Simulation summary

Crystal	Symmetry	Functional	Remark	Bulk modulus [GPa]	lab value
CuAl3	Pm-3m	GGA-PBEsol	-	101	-
OsSe2	Pnnm	GGA-PBE	-	143	-
Ta2W3CN4	Cm	PET-MAD-S 1.6 (machine-learned potential)	-	296	-
ScAlO3	R3c	MACE-MPA-0 (machine-learned potential)	-	180	ScAlO3 (orthorhombic perovskite, Pnma): bulk modulus = 218 GPa (298 K)
Cs2Na2Sb2O5	Cm	MACE-MPA-0 (machine-learned potential)	-	15	-
CoRuSn4	P4/mmm	RPBE	-	100	-
Ag2In2TeSe3	Fmm2	GGA-PBEsol	-	51	-
Cu2GaAlTe4	I-4	PET-MAD-S 1.6 (machine-learned potential)	-	52	-
In2TeSe	R3m	LDA	-	28	-
NiCu2	Fm-3m	GGA-PBEsol	-	136	-
CaCu5	P6/mmm	CHGNet 0.3.0 (machine-learned potential)	-	86	-
ordered HgS0.25Se0.75	P3m1	GGA-PBEsol	-	53	-
ordered In0.5Ga0.5Se	P6_3mc	LDA	-	38	-
KNaSi7	P3m1	PET-OMat-S (machine-learned potential)	-	34	-
ordered Hf1.5Zr0.5N	Amm2	SevenNet-l3i5 (machine-learned potential)	-	176	-
PbCa3O4	C2/m	MACE-MPA-0 (machine-learned potential)	-	98	-
MgZnSn2O6	R3	SevenNet-0+D3(BJ) (machine-learned potential)	-	152	-
NiPdSi2	Pmn2_1	MACE-MPA-0 (machine-learned potential)	-	159	-
Ag2InGaO4	C2/m	MACE-MPA-0 (machine-learned potential)	-	112	-
WV3Si2Ge2	Pm	SevenNet-0 (machine-learned potential)	doubtful: it relaxed to a cell whose proportions differ from the given one's by over 8%	159	-
Sn3N4	I-43d	LDA	-	108	Sn3N4 (Fd-3m): bulk modulus = 158 GPa (powder, high-pressure X-ray diffraction in argon)
TiWAl6	P4/mmm	PET-OMAD-S (machine-learned potential)	-	125	-
B2 MgAg	-	PET-OMat-S (machine-learned potential)	-	62	bulk modulus = 68.6 GPa (beta', single crystal, 77 K, from single-crystal elastic constants)
ordered W0.5Mo0.5N	Cc	SevenNet-0 (machine-learned potential)	-	367	-